Within GGA-PBE, AlGaNSb in Pc (+1.5% uniaxial strain along [001], other dimensions held) is found to have a mean distance to the nearest neighbour of 2.123 Å, a shortest distance from N to its first shell of neighbours of 1.907 Å and a longest distance from N to its first shell of neighbours of 2.187 Å. Within GLLB-SC, Sn2ZrS5Se in P3m1 is found to have a mean electron effective mass of 0.54 electron masses. TiTaC2 in R-3m (on the lattice of TiVC2) was studied in GGA-PBEsol, where its density of states within about 0.2 eV of the Fermi level equals 0.265 states/eV per atom and its mean Fermi velocity equals 7.347 10⁵ m/s. Within PET-MAD-S 1.6 (machine-learned potential), Ag₂InSn in Cmmm (+2% biaxial strain in the (010) plane) is found to have an energy relative to the unstrained cell of 4.122 meV/atom and a mean in-plane stress, positive in tension of 1.476 GPa. Within GGA-PBEsol, SiGe₅ in I-4m2 is found to have a lowest optical phonon at the zone centre (negative if imaginary) of 70.60 cm⁻¹. Within MACE-MPA-0 (machine-learned potential), Sr₂Zr₂OSe₅ in Amm2 is found to have a lowest optical phonon at the zone centre (negative if imaginary) of -78.01 cm⁻¹. Within LAK, ScSi₂NbO₈ in I-4m2 (-3.6% biaxial strain in the (110) plane) is found to have a hole mass (harmonic mean over directions) of 2.541 m_e, an energy relative to the unstrained cell of 32.93 meV/atom and a mean in-plane stress, positive in tension of -13.91 GPa. TaNbO₅ in Pmn2₁ (+2% uniaxial strain along [001]) was studied in HSE06@PBE, where its calculated smallest direct gap equals 4.704 eV. MnS₂ in Pnma was studied in PET-OMat-S (machine-learned potential) (remark: doubtful: it relaxed to a cell whose proportions differ from the given one's by over 8%; without LO-TO splitting), where its highest zone-center phonon frequency equals 355 cm⁻¹. In experiments on MnS2 (pyrite, Pa-3), the highest zone-centre phonon is 480 cm⁻¹ (powder, Raman scattering in diamond anvil cell). W₂NbCrN₄ in P3m1 (+1% biaxial strain in the (0001) plane) was studied in r²SCAN, where its lattice constant a equals 2.869 Å, its lattice constant c equals 22.34 Å, its density equals 11.86 g/cm³, its mean distance to the nearest neighbour equals 2.139 Å, its shortest distance from Cr to its first shell of neighbours equals 2.070 Å and its longest distance from Cr to its first shell of neighbours equals 2.110 Å. Within rev-vdW-DF2, CdGeSb₂Se₅ in P3m1 (+1% biaxial strain in the (0001) plane, other dimensions held) (remark: doubtful: the gap is so narrow that the bands may be inverted) is found to have a hole mass (harmonic mean over directions) of 0.430 m_e. GeSi3 in R3m (-2.4% biaxial strain in the (0001) plane) was studied in GW (G0W0@PBE), where its calculated smallest direct gap equals 2.086 eV. Within r²SCAN, FeNi3B4 in Pm is found to have a net magnetic moment of 0.2 μB per atom. MnSe2 in Pa-3 (spins alternating (001) planes) was studied in GGA-PBE, where its density of states within about 0.4 eV of the Fermi level equals 0.722 states/eV per atom, its largest spin moment on one atom equals 2.030 μB and its energy relative to the ferromagnetic start equals -49.44 meV per Mn atom. Experimentally, MnSe2 (cubic, Pa-3) has an ordered moment of 5 μB (for Mn, 4.2 K). Within r2SCAN+D3(BJ), LaAgTa2O7 in I-4m2 (-3% uniaxial strain along [110]) is found to have a mean electron effective mass of 0.54 electron masses. Hf₂ZrNbO₈ in Pmm2 (-1.2% biaxial strain in the (010) plane) was studied in MACE-MPA-0 (machine-learned potential), where its energy relative to the unstrained cell equals 2.848 meV/atom and its mean in-plane stress, positive in tension equals -3.439 GPa.